First-principles data

According to SevenNet-0 (machine-learned potential), Ga2InSbAs2 in P3m1, trigonal has a cell volume per atom of 27.8 Å3/atom.

According to DFT-PBEsol, carbon replacing nitrogen in Ga2NP in P-4m2, tetragonal (1-in-8 replacement) has a calculated occupied-unoccupied gap of 0.000 eV.

According to r²SCAN+rVV10, YSc2AlO6 (yttrium scandium aluminum oxide) in R3, rhombohedral has a VRH shear modulus G of 84.30 GPa, a Hill-averaged Young's modulus of 220.4 GPa, an elastic stiffness coefficient c11 of 334.2 GPa, an elastic stiffness coefficient c12 of 162.7 GPa, an elastic stiffness coefficient c13 of 119.9 GPa and an elastic stiffness coefficient c33 of 266.8 GPa.

According to DFT-PBE, sulfur replacing phosphorus (next to 4 Ga) in Ga3AlP4 (gallium aluminum phosphide) in Amm2, orthorhombic (1-in-16 replacement) has an energy of substitution of 0.60 eV.

At the DFT-PBE level, PtAl intermetallic in P4/mmm, tetragonal shows a density of states within about 0.2 eV of the Fermi energy of 0.348 states/eV per atom and a ⟨vF⟩ of 8.761 10⁵ m/s.

At the DFT-PBE level, a (110) slab of rocksalt ZrN (slab thickness = 9.7 Å) shows a WF of 2.62 eV. In the lab, ZrN (Fm-3m) shows a work function of 3.9 eV.

According to DFT-PBEsol, NbSiC2 in R3m, rhombohedral has a lattice parameter a of 3.185 Å and a c of 16.59 Å.

According to PBEsol+D3, a 2D sheet of MgSn3O4 (magnesium tin oxide) in I4mm, tetragonal (2-layer stack) has a hole effective mass mh* harmonically averaged over directions of 1.403 m_0.

At the DFT-PBEsol level, LuAsS4 in I41/amd, tetragonal shows a density of states within about 0.4 eV of the Fermi energy of 0.105 states/eV per atom.

At the HSE06@PBE level, a 2D sheet of WMoSe4 (tungsten molybdenum selenide) in Pmma, orthorhombic (1 monolayer) shows a calculated lowest direct bandgap of 2.019 eV. In experiments on bulk WMoSe4 (alloy, P63/mmc), the smallest direct gap is 1.56 eV (optical absorption at room temperature).

According to DFT-PBE, aluminum replacing silicon (14-fold site) in TiTaSi4 (titanium tantalum silicide) in F222, orthorhombic (1-in-24 replacement) (remark: doubtful: the average over energy may be far from the value at the Fermi level itself, and can even change the other way) has a density of states within about 0.4 eV of the Fermi energy of 0.266 states/eV per atom.

According to DFT-PBE, Cu6SnSi (copper tin silicide) in Pmm2, orthorhombic has a lattice parameter a of 4.202 Å, a b-axis length of 5.548 Å, a c of 4.603 Å, a crystallographic density Dx of 8.173 g/cc, an average nearest-neighbor distance of 2.569 Å and a Si–neighbour distance averaged over the 12 closest atoms of 2.621 Å.

At the DFT-PBEsol level, SnMg4Si3N8 in P3m1, trigonal shows an enthalpy of formation of -0.77 eV atom⁻¹.

At the HSEsol level, FeMnP2S6 in C2, monoclinic shows a net spin moment of 0.90 μ_B/atom.

According to MACE-MPA-0 (machine-learned potential), Hg5Mg3Cd2S8TeSe in Pm, monoclinic has a bulk elastic modulus of 45 GPa.

According to DFT-PBEsol, a (101) film of Th2Ag (about 9 Å thick, with Hg for the outermost Ag) has a density of states within about 0.2 eV of the Fermi energy of 1.394 states/eV per atom.